* AsGa<sub>2</sub>In<sub>2</sub>P<sub>2</sub>Sb (P2, No. 3): r²SCAN minimum optical phonon frequency ω<sub>min</sub> at the Γ point (imaginary modes negative) 58.08 cm^-1
* K2AuBr4 (P4/mmm): PBEsol elastic stiffness constant C<sub>44</sub> 5.94 GPa, Voigt-Reuss-Hill Poisson ratio ν<sub>VRH</sub> 0.276, speed of sound (longitudinal, polycrystalline) 2.250 km s⁻¹, polycrystalline transverse sound velocity 1.252 km s⁻¹, Debye temperature (elastic) 129.2 K
* fluorite-type PtSn<sub>2</sub> (Fm-3m, No. 225), (110)-plane biaxial strain: -2.4%: PBEsol volume 22.0 Å3/atom [expt.: unstrained PtSn2 (Fm-3m): volume = 22.19 Å³/atom (diffraction)]
* Al<sub>2</sub>CaO<sub>4</sub> (P2<sub>1</sub>/m, No. 11), (001)-plane biaxial strain: -0.8%: HSE06 theoretical energy band gap 6.86 eV
* Cd<sub>4</sub>MgSeTe<sub>4</sub> (Imm2, No. 44): HSE06 theoretical energy band gap 1.71 eV
* CaPRh (P-6m2, No. 187): WC average v<sub>F</sub> 4.743 10⁵ m/s
* ordered AgBr<sub>0.2</sub>I<sub>0.8</sub> (I4/mmm, No. 139): PBEsol (remark: doubtful: two programs disagree under PBEsol) Δn (n<sub>e</sub> − n<sub>o</sub>) 0.004
* CoMn<sub>8</sub> (I4/mmm, No. 139): r²SCAN (remark: not the ground state; doubtful) minimum optical phonon frequency ω<sub>min</sub> at the Γ point (imaginary modes negative) 122.7 cm^-1
* BeTe<sub>2</sub>Zn (R3m, No. 160), (0001)-plane biaxial strain: +1.2%: r²SCAN strain perpendicular to the (0001) plane -0.558 %
* GaKSe<sub>3</sub> (Cmc2<sub>1</sub>, No. 36): PET-OMAD-S (machine-learned potential) formation enthalpy -0.54 eV per atom
* LaLuY2O6 (Pm): PBEsol volume 13.7 Å3/atom
* ordered Cd<sub>0.5</sub>Hg<sub>0.5</sub>O (R-3m, No. 166): PBEsol formation enthalpy -0.73 eV per atom
* AgAu<sub>2</sub>CsSe<sub>2</sub> (C2/m, No. 12): r²SCAN theoretical min. direct gap 2.185 eV
* NiSn (P6/mmm): HSE03 theoretical energy band gap 0.00 eV
* CdI2-type HfS<sub>2</sub>, +3.6% shear, axes [1-100] and [11-20]: HSE06+D3(BJ) theoretical min. direct gap 2.672 eV
* VNb (P4/nmm): LDA volume 15.0 Å3/atom